Nb4Al3C6 [#194] by MACE-MPA-0 (machine-learned potential) (remark: without LO-TO splitting) -> highest phonon wavenumber at q = 0 (without LO–TO splitting) 824 cm^-1
K2TlScBr6 [Fm-3m] by HSE06 -> calculated direct band gap 3.833 eV
RuCo2NiSi8 [#65], biaxially strained by -2% in the (001) plane by PBEsol -> mean atomic volume 13 Å3/atom
magnesium silicon nitride (MgSiN2) [#160], fixed MgGeN2 cell by LDA -> arithmetic mean of the Voigt and Reuss shear moduli 75.31 GPa, Hill-averaged Young's modulus 182.9 GPa, elastic stiffness coefficient c11 228.8 GPa, elastic stiffness coefficient c12 70.78 GPa, elastic stiffness coefficient c13 26.94 GPa; vs measured: unstrained MgSiN2 (Pna21): shear modulus = 113 GPa (powder), Young's modulus = 281 GPa (powder)
SrCd2Ge2 [#139], fixed SrZn2Ge2 cell by PBEsol -> density of states within about 0.2 eV of the Fermi energy 0.320 states/eV per atom
InGaO3 [#155], biaxially strained by +2% in the (0001) plane by PBEsol -> unit cell dimension a 5.389 Å, c-axis lattice parameter 13.66 Å, theoretical density 6.741 g/cm³, average nearest-neighbour interatomic distance 2.049 Å, min. In–1NN distance 2.112 Å, largest In–ligand distance in the first coordination shell 2.298 Å
zinc-blende SiGe by GFN1-xTB (tight binding) -> mean atomic volume 23 Å3/atom
PtCoSi [#216] by MACE-MPA-0 (machine-learned potential) -> ΔEf -0.1 eV per atom
SbBP2 [P-4m2] by r2SCAN -> density of states within about 0.2 eV of the Fermi energy 0.303 states/eV per atom, average Fermi velocity 8.143 10⁵ m/s
MoSSe [#187] by rVV10 (remark: doubtful: it includes the strain energy of another functional's geometry) -> ΔEf -0.7 eV per atom
In2GaSbAs2 [#156] by r2SCAN -> elastic stiffness coefficient c44 26.29 GPa, Voigt-Reuss-Hill Poisson ratio ν_VRH 0.275, empirically predicted hardness HV 4.378 GPa, longitudinal acoustic velocity (polycrystalline average) 4.118 km s⁻¹, vt (polycrystal) 2.295 km s⁻¹, Debye characteristic temperature from elastic data 248.5 K
Hf2TiSiO8 [I-4m2], +1.2% shear strain between [110] and [001] by PBE -> calculated electronic band gap 3.8 eV